Calculated properties

With r²SCAN, we obtain for TlWSbO6 (space group Ima2) a volume of 15 Å³/atom.
With r²SCANh, we obtain for Ag1 Cs2 Cu1 O2 (space group C2/m, #12) a volume of 28 Å³/atom.
Calculations on H1 O2 Rh1 (space group P2$_1$3, #198) with r²SCAN+D4 yield a formation enthalpy of -1.0 eV/atom.
Calculations on Au2 Cu1 H3 Ho3 Mg3 (space group P$\bar{6}$2m, #189) with r²SCAN (remark: 4f moments left out) yield a net spin moment of 0.0 μB/atom.
With r²SCAN, we obtain for CdSeO3 (space group P213) a formation enthalpy of -1.1 eV/atom. Experimentally, CdSeO3 (phase not stated) has a formation enthalpy of -137.5 kcal/mol, or -1.193 eV/atom (298 K).
With r²SCAN, we obtain for Bi1 F6 Rb1 (space group P4$_3$, #78) a net spin moment of 0.0 μB/atom.
Calculations on belloite (Cu(OH)Cl) with r²SCAN+rVV10 yield a largest local moment of 0.65 Bohr magnetons, a magnetic polarization J of 0.00 T and an E(lowest non-FM order) − E(FM) of -17 meV per magnetic atom.
With r²SCAN, we obtain for Al1 Au1 Ti1 (space group P6$_3$/mmc, #194) a crystal density of 9.19 g/cm^3, an energy above the convex hull of competing phases of -38 meV atom⁻¹, a cohesive energy of 4.46 eV/atom and a Fermi-level density of states of 0.57 per eV per atom.
With r²SCAN, we obtain for Sc2Ir5SiB2 (space group P4/mbm) a net spin moment of 0.0 μB/atom.
Calculations on Nb7Rh (space group I4/mcm) with PBE yield a net spin moment of 0.0 μB/atom.
Calculations on Ag1 Ga1 Se2 (space group P3$_2$21, #154) with r²SCAN+rVV10 yield a formation enthalpy of -0.5 eV/atom. Experiment gives Ag1 Ga1 Se2 (I-42d) a formation enthalpy of -239.4 kJ/mol (298 K, EMF).
With PBE, we obtain for As6 Mg4 Ru7 (space group Im$\bar{3}$m, #229) a volume of 16 Å³/atom.
With r²SCAN, we obtain for Lu2ZnO4 (space group Fd-3m) a crystal density of 8.48 g/cm^3, an energy above the convex hull of competing phases of 140 meV atom⁻¹ and a cohesive energy of 6.16 eV/atom.
Calculations on Fe1 Lu2 O4 (space group I4$_1$/amd, #141) with r²SCAN+U yield a net spin moment of 0.0 μB/atom.
Calculations on NaCl-type PrP with PBE (remark: 4f moments left out) yield a net spin moment of 0.0 μB/atom.
With PBE, we obtain for Tm3NiGe4 (space group R3) (remark: 4f moments left out) a net spin moment of 0.0 μB/atom.
With r²SCAN0, we obtain for F6 K2 Th1 (space group P$\bar{6}$2m, #189) a theoretical band gap of 10.2 eV.
With r²SCAN, we obtain for T-GdTaO$_4$ a largest local moment of 6.89 Bohr magnetons, a magnetic polarization J of 0.00 T and an E(lowest non-FM order) − E(FM) of -1 meV per magnetic atom. When GdTaO4 (C2/c) is measured, the saturation moment per atom is 1.147 μB (powder, saturating magnetisation at 2 K and 9 T).
Calculations on Gd2 Nb1 Pt5 Se1 (space group P4/nmm, #129) with r²SCAN yield a formation enthalpy of -1.2 eV/atom.
With r²SCAN+U, we obtain for Fe3 Li4 Mn1 O8 (space group P$\bar{1}$, #2) a formation enthalpy of -2.0 eV/atom.
With r²SCAN+U, we obtain for NaVSi2O6 (space group Pbcn) an energy difference ΔE = E(AFM) − E(FM) with both states in the same structure of -10.3 meV per magnetic atom, a change in ferromagnetic stabilization energy per 1% increase in volume of 1.95 meV per magnetic atom, a volume change on going from antiparallel to parallel spin order of 0.23 %, a ratio of local moment magnitudes in the ferromagnetic state to those in the antiferromagnetic state of 1.01, an absolute change in the FM–AFM energy difference for a 1% volume increase of 1.95 meV per magnetic atom and an absolute volumetric strain at which the two magnetic states would have equal energy of 4.1 %.
With r²SCAN, we obtain for Cs1 Mn1 S4 Ta1 (space group I$\bar{4}$, #82) a formation enthalpy of -1.3 eV/atom.
With r²SCAN+U, we obtain for Ba1 Gd1 Mo1 O4 (space group Cmcm, #63) a formation enthalpy of -3.0 eV/atom.
Calculations on As1 Cs1 P2 Zn4 (space group P4/mmm, #123) with HSE06 with spin-orbit coupling yield a theoretical band gap of 0.8 eV.
With r²SCAN, we obtain for CuSe2 (space group Pa-3) a crystal density of 6.38 g/cm^3, an energy above the convex hull of competing phases of 6 meV atom⁻¹, a cohesive energy of 3.11 eV/atom and a Fermi-level density of states of 0.57 per eV per atom.
Calculations on Cu3 Ge1 O5 (space group Pmm2, #25) with PBEsol yield a volume of 11 Å³/atom.
Calculations on B2 C1 O6 Sc1 (space group P$\bar{1}$, #2) with r²SCAN yield an electronic part of the relative permittivity at the r²SCAN level of 3.02.
Calculations on Eu1 Ir4 La1 (space group F$\bar{4}$3m, #216) with r²SCAN yield a crystal density of 15.63 g/cm^3, an energy above the convex hull of competing phases of 8 meV atom⁻¹, a cohesive energy of 6.44 eV/atom and a Fermi-level density of states of 1.32 per eV per atom.
With HSE06, we obtain for Au1 Cl1 (space group Cmcm, #63) a theoretical band gap of 3.5 eV.
With HSE06, we obtain for Li2MoN2 (space group R3m) a theoretical direct gap E$_g$^dir of 2.58 eV.
Calculations on P1 Rb3 (space group P6$_3$/mmc, #194) with LAK yield a net spin moment of 0.0 μB/atom.
Calculations on LiPbF3 (space group Pm-3m) with PBE yield a volume of 12 Å³/atom.